At the GGA-PBEsol level, Cd3Hg3Se5Te in P3m1 (-1.5% biaxial strain in the (10-10) plane) shows a volume of 29.0 Å³/atom.

According to HSE06, BaCaMg in I4mm, #107 (-1% isotropic strain within the (110) plane) has a volume of 42.3 Å³/atom.

At the optB88-vdW level, MgTe (magnesium telluride) in F-43m, #216 shows a volume of 33.9 Å³/atom. Experimentally, MgTe (P63mc) has a volume of 33.00 Å³/atom (diffraction).

According to rVV10, TaOCl2Br in C2/m has a volume of 24.0 Å³/atom.

At the LDA level, AgAl7 in Fm-3m, #225 shows a volume of 15.8 Å³/atom.

At the TM level, Sc6In4GaSn in I4/mmm shows a volume of 21.3 Å³/atom.

According to r²SCAN, BaRh2P2 in I4/mmm, #139 has a volume of 19.8 Å³/atom.

At the SG4 level, Ga3N2As in I-4m2 shows a volume of 14.5 Å³/atom.

According to GGA-PBEsol, InGa3SbAs3 in Amm2, #38 has a volume of 25.4 Å³/atom.

According to r²SCAN, CdHfO3 (cadmium hafnate) in R-3, #148 has a volume of 13.1 Å³/atom.

At the r²SCAN level, HfTi2SnC4 in P3m1, #156 shows a volume of 14.4 Å³/atom.

At the HSE06 level, MnPd2PtO6 in Cmmm (+1.5% biaxial strain in the (001) plane) shows a volume of 11.3 Å³/atom.

At the r²SCAN level, NiAs-type titanium monoselenide in P6_3/mmc, #194 (-1% isotropic strain within the (11-20) plane) shows a volume of 17.0 Å³/atom. When unstrained TiSe (P63/mmc) is measured, the volume is 17.06 Å³/atom (diffraction).

According to GGA-PBEsol, Ge7C in Amm2 (+0.8% biaxial strain in the (001) plane) has a volume of 20.1 Å³/atom.

At the GGA-PBEsol level, Li2InGaO4 in I-4 (at 12 GPa) shows a volume of 10.5 Å³/atom.

According to MS0, InGa2AsSb2 in P3m1, #156 (-1.5% isotropic strain within the (10-10) plane) has a volume of 28.2 Å³/atom.

According to r²SCAN, MgHgTe2 in Pmn21 (at 1 GPa) has a volume of 33.8 Å³/atom.

At the GGA-PBEsol level, TaTi2W3C3 in P3m1 shows a volume of 12.5 Å³/atom.

According to PET-OMAD-S (machine-learned potential), SiC in P-4m2 has a volume of 10.6 Å³/atom. Measurements on SiC (R3m) find a volume of 10.33 Å³/atom (diffraction).

According to r²SCAN, RbCsMgCl4 in I4mm has a volume of 30.3 Å³/atom.

According to GGA-PBEsol, Si4C3Ge in Pmm2, #25 (at 6 GPa) has a volume of 11.8 Å³/atom.

At the GGA-PBEsol level, Ga6PSb5 in Pmm2 shows a volume of 27.0 Å³/atom.

According to r²SCAN, LuAgCuZn3 in Amm2, #38 has a volume of 16.4 Å³/atom.

According to GGA-PBEsol, LaNiP in I4_1md, #109 has a volume of 18.4 Å³/atom.